| Formula | Space group | Case | Theory | Remark | Result | observed |
|---|---|---|---|---|---|---|
| wolframite-type MgO4W | P2/c | - | rev-vdW-DF2 | - | calculated maximum bandgap in the neighbourhood of the Fermi energy 3.365 eV; calculated energy gap between occupied and unoccupied states 3.365 eV | band gap 4.06 eV (wolframite, monoclinic) |
| orthorhombic SrSnO3 | Pnma | Ag substituting for Sr, 1 in 8 | r2SCANh | - | calculated maximum bandgap in the neighbourhood of the Fermi energy 2.108 eV; calculated energy gap between occupied and unoccupied states 1.103 eV; total spin moment m_s of the cell 1 μ_B; maximum site-projected spin moment 0.394 μ_B | undoped SrSnO3 (Pnma): band gap 3.9 eV (powder, 295 K, UV-Vis-NIR reflectance) |
| bismuth aluminum oxide Bi2Al4O9 | Pbam | Cr on the Al site (4-fold site), sublattice concentration 1/8 | DD-r2SCANH | - | calculated maximum bandgap in the neighbourhood of the Fermi energy 3.983 eV; calculated energy gap between occupied and unoccupied states 3.983 eV; total spin moment m_s of the cell 3 μ_B; maximum site-projected spin moment 2.450 μ_B | - |
| SnSb2Te4 | R-3m | Ag substituting for Sn, 1 in 4 | rVV10 | - | calculated maximum bandgap in the neighbourhood of the Fermi energy 0.332 eV; calculated energy gap between occupied and unoccupied states 0.000 eV | - |
| tetragonal O3SrTi | - | Ir on the Sr site, sublattice concentration 1/8 | DD-r2SCANH | - | calculated maximum bandgap in the neighbourhood of the Fermi energy 2.880 eV; calculated energy gap between occupied and unoccupied states 2.880 eV; total spin moment m_s of the cell 3 μ_B; maximum site-projected spin moment 2.245 μ_B | undoped O3SrTi (perovskite, I4/mcm): band gap 3.22 eV (single crystal, 8 K, photoluminescence) |
| lanthanum molybdenum oxide La2MoO6 | P2_1/c | Nb on the Mo site, sublattice concentration 1/4 | WC | - | calculated maximum bandgap in the neighbourhood of the Fermi energy 2.291 eV; calculated energy gap between occupied and unoccupied states 0.000 eV | undoped La2MoO6 (I-42m): band gap 3.65 eV (powder, absorption edge from reflection spectrum) |
| c-Zr3N4 | I-43d | - | r2SCAN+rVV10 | - | calculated maximum bandgap in the neighbourhood of the Fermi energy 0.993 eV; calculated energy gap between occupied and unoccupied states 0.993 eV | band gap 1.6 eV (cubic (c-Zr3N4)) |
| Ge8Si3Sn | Cm | neutral Ge-on-Si antisite defect (next to 3 Ge and 1 Si), 24-atom supercell | HSEsol | - | calculated maximum bandgap in the neighbourhood of the Fermi energy 0.629 eV; calculated energy gap between occupied and unoccupied states 0.629 eV | - |
| modified spinel O4SiZn2 | - | - | HSE06 hybrid DFT | - | calculated maximum bandgap in the neighbourhood of the Fermi energy 4.097 eV; calculated energy gap between occupied and unoccupied states 4.097 eV | O4SiZn2 (willemite, R-3): band gap 5.4 eV |
| LiNbO3-type ZnGeO3 | R3c | - | HISS | - | calculated maximum bandgap in the neighbourhood of the Fermi energy 5.116 eV; calculated energy gap between occupied and unoccupied states 5.116 eV | - |
| ordered CdS0.125Te0.875 | Amm2 | Se on the Te site (site 4 of 4), sublattice concentration 1/14 | HSE06 hybrid DFT | - | calculated maximum bandgap in the neighbourhood of the Fermi energy 1.414 eV; calculated energy gap between occupied and unoccupied states 1.414 eV | - |
| rubidium calcium zinc selenide Rb2CaZn2Se4 | C2/m | neutral vacant Ca site, 36-atom supercell | HSE06 hybrid DFT | - | calculated maximum bandgap in the neighbourhood of the Fermi energy 2.120 eV; calculated energy gap between occupied and unoccupied states 0.185 eV; total spin moment m_s of the cell 2 μ_B; maximum site-projected spin moment 0.287 μ_B | - |
| delafossite CuGaO2 | R-3m | Nb substituting for Ga, 25% Nb | DFT (PBEsol) | doubtful: the moment doesn't fit the electron count, so bands are partly filled on this k-mesh | calculated maximum bandgap in the neighbourhood of the Fermi energy 0.819 eV; calculated energy gap between occupied and unoccupied states 0.000 eV | undoped CuGaO2 (R-3m): band gap 2.55 eV (powder, optical absorption) |
| Gd2GeO5 | P21/c | Rh substituting for Ge, 1 in 4 | HSE06 hybrid DFT | doubtful | calculated maximum bandgap in the neighbourhood of the Fermi energy 2.366 eV | - |
| NiO6RaSrW | F-43m | - | r2SCAN meta-GGA | not the ground state | calculated maximum bandgap in the neighbourhood of the Fermi energy 2.590 eV; calculated energy gap between occupied and unoccupied states 2.590 eV | - |
| Hf2Zr3S7Se3 | - | sheet | optB86b-vdW | - | calculated maximum bandgap in the neighbourhood of the Fermi energy 0.856 eV; calculated energy gap between occupied and unoccupied states 0.856 eV | - |
| Föppl-structure LiO | - | W on the Li site (site 2 of 2), sublattice concentration 1/16 | r2SCAN+SOC | - | calculated maximum bandgap in the neighbourhood of the Fermi energy 2.272 eV; calculated energy gap between occupied and unoccupied states 0.000 eV | undoped LiO (P63/mmc): optical gap 3.0 eV (powder, 295 K, UV/Vis diffuse reflectance) |
| Mg3Zn18S9P2Te10 | Cm | close pair | HSE06 hybrid DFT | - | calculated maximum bandgap in the neighbourhood of the Fermi energy 1.732 eV; calculated energy gap between occupied and unoccupied states 0.000 eV | - |
| BrF2K3 | Immm | S on the Br site, sublattice concentration 1/5 | r2SCAN0 | doubtful | calculated maximum bandgap in the neighbourhood of the Fermi energy 3.107 eV | - |
| ordered Si3.5Ge2.5C | C2 | neutral C-on-Ge antisite defect (site 3 of 3), 56-atom supercell | HSE06 hybrid DFT | - | calculated maximum bandgap in the neighbourhood of the Fermi energy 1.040 eV; calculated energy gap between occupied and unoccupied states 1.040 eV | - |
| As4Ga5InP2 | Pmm2 | - | DD-PBE0 | - | calculated maximum bandgap in the neighbourhood of the Fermi energy 1.009 eV; calculated energy gap between occupied and unoccupied states 1.009 eV | - |
| Cd5Mg3S6Se2 | Cm | neutral vacant Mg site (next to 3 S and 1 Se), 32-atom supercell | DFT (PBEsol) | - | calculated maximum bandgap in the neighbourhood of the Fermi energy 1.523 eV; calculated energy gap between occupied and unoccupied states 0.000 eV | - |
| AuPO4 | C2/c | - | r2SCAN meta-GGA | - | calculated maximum bandgap in the neighbourhood of the Fermi energy 2.337 eV; calculated energy gap between occupied and unoccupied states 2.234 eV | - |
| WTe2 | - | sheet | DFT-LDA | - | calculated maximum bandgap in the neighbourhood of the Fermi energy 1.008 eV; calculated energy gap between occupied and unoccupied states 1.008 eV | - |